Computed values

PET-OMat-S (machine-learned potential) run on GaIn6P7 [R3m, #160], V_{P}^0 (site 2 of 7), 42-atom cell, chemical potentials of the pure elements finished: E_form = 2.08 eV
PBEsol run on Zn3CdS4 [P-43m] finished: atomic volume = 20.5 Å3/atom
PBEsol run on Pt2Ni3 [C2/m] finished: atomic volume = 12.4 Å3/atom
PBE run on HfTiO4 [P2/c], (001) surface, 10.2 Å film finished: VBM depth below vacuum = 6.05 eV
r2SCAN+D3(BJ) run on SnPt2S6 [C2/m, #12] (remark: doubtful) finished: average electron effective mass = 0.64 m_e
GFN1-xTB (tight binding) run on SiC3 [P-4m2, #115] finished: maximum zone-centre phonon frequency ω_max of the modelled cell = 1026 1/cm
r2SCAN run on ordered MgGe0.5Si0.5N2 [Pc, #7] finished: cell parameter a = 5.077 Å, lattice parameter b = 6.531 Å, lattice constant c = 5.376 Å, β angle of the conventional unit cell = 90.04 °
r2SCAN run on titanium orthosilicate [F-43m, #216], Si_{Ti}^0, 24-atom cell, chemical potentials of the pure elements (remark: doubtful: it includes the strain energy of another functional's geometry) finished: E_form = 1.22 eV
PBEsol run on β-Si3N4 [P63/m], Sb substituting for Si, 1 in 12 finished: cell parameter a = 7.711 Å, lattice constant c = 2.972 Å, avg. dopant–NN distance (4 neighbors) = 2.040 Å, volumetric strain based on volume per atom = 4.167 %
rev-vdW-DF2 run on CuSnO2 [P4mm, #99], freestanding sheet, 2-layer-thick film finished: cleavage energy Ecl = 0.27 J/m2
r2SCAN run on InAlN2 [P3m1], (11-20) surface, 5.0 Å film finished: EA = 4.30 eV
vdW-DF run on ordered HgSe0.5Te0.5 [P3m1, #156], Se_{Hg}^0 (next to 1 Se and 3 Te), 36-atom cell, chemical potentials of the pure elements (remark: doubtful: it includes the strain energy of another functional's geometry) finished: E_form = 1.56 eV
PBEsol run on hexagonal trinickel nitride(11-20) slab, 9.2 Å thick film finished: computed bandgap = 0.00 eV
PBE+D3 run on lithium calcium aluminium fluoride(11-20) slab [P312, #149], 10.0 Å thick film finished: EA = 2.32 eV
PBE+D3(BJ) run on NbMoS4 [Cm, #8], freestanding sheet, 2-layer-thick film finished: WF = 6.04 eV
r2SCAN run on Fe2As [P4/nmm], Mn substituting for Fe (12-fold site), 1 in 16 finished: DOS within ~0.4 eV of EF = 0.770 states/eV per atom, electron spin polarization in an energy window around EF = -32.14 %, net μ_spin per cell = 39.83 Bohr magnetons, highest spin moment of any atom = 2.747 Bohr magnetons
HSE06 run on chromium thiobromide [Pmmn, #59] finished: highest spin moment of any atom = 3.106 Bohr magnetons; vs experiment: ordered moment = 3.09 μB (orthorhombic FeOCl-type, for Cr, 1.8 K, neutron powder diffraction)
PBE run on HgBe3S4 [Cm], Ga substituting for Be (site 1 of 3), 8.33% Ga finished: cell parameter a = 13.79 Å, lattice parameter b = 3.619 Å, lattice constant c = 6.347 Å, avg. dopant–NN distance (4 neighbors) = 2.452 Å, volumetric strain based on volume per atom = 3.054 %
LDA run on L12 Pd3Au [Pm-3m], (111) surface, 9.1 Å film (remark: doubtful: it includes the strain energy of another functional's geometry) finished: surface energy = 1.75 J/m2
PBE run on HfZr2CN2 [Imm2, #44] finished: E_form = -1.53 eV per atom
r2SCAN run on scheelite-type NaO4I(001) slab [I4_1/a, #88], 14.7 Å thick film finished: surface energy = 0.25 J/m2
r2SCAN run on In3Al2GaN6 [Cm, #8], C_{N} (site 4 of 4), substitution level 1/24 finished: net μ_spin per cell = 1 Bohr magnetons, highest spin moment of any atom = 0.292 Bohr magnetons
PBEsol run on karrooite (magnesium dititanate) [Cmcm, #63] finished: atomic volume = 11.3 Å3/atom; vs experiment: volume = 11.37 Å³/atom (diffraction)
LDA run on NiZn, (110)-oriented film, film thickness ~12 Å finished: computed bandgap = 0.00 eV
PBE+D3(BJ) run on CdI2-type MgI2 [P-3m1], sheet, 2 layers finished: VBM depth below vacuum = 6.32 eV
PBEsol run on TiCo2Al(110) slab [P4/mmm, #123], 8.3 Å thick film finished: DOS within ~0.2 eV of EF = 0.458 states/eV per atom
HSE06 run on ordered Hf0.25Zr0.5Ti0.25O2 [I-42m, #121], H_{i}^0, supercell of 24 atoms finished: computed largest spacing between adjacent energy levels near the Fermi level = 3.533 eV, computed energy gap between occupied and unoccupied states = 0.977 eV, net μ_spin per cell = 0.999 Bohr magnetons, highest spin moment of any atom = 0.872 Bohr magnetons
PBE run on Cd2P3Cl [C2/c, #15] finished: atomic volume = 23.2 Å3/atom; vs experiment: Cd2P3Cl (Cc): volume = 22.13 Å³/atom (diffraction)
PBE run on InAl2N3 [P3m1], (11-20) surface, 8.1 Å film finished: surface energy = 1.50 J/m2
PBE run on ordered Zr0.5Ti0.5Cu(110) slab [P4/mmm, #123], 4.4 Å thick film finished: average nearest-neighbor distance = 2.555 Å, vertical distance between the film's topmost and bottommost nuclei = 2.431 Å, closest atom–atom distance = 2.497 Å
WC run on WMo2(001) slab [Fmmm, #69], 13.3 Å thick film (remark: doubtful: it includes the strain energy of another functional's geometry) finished: surface energy = 3.11 J/m2
PBEsol run on LuScNi2Sb2(11-20) slab [R3m, #160], 6.5 Å thick film finished: WF = 3.98 eV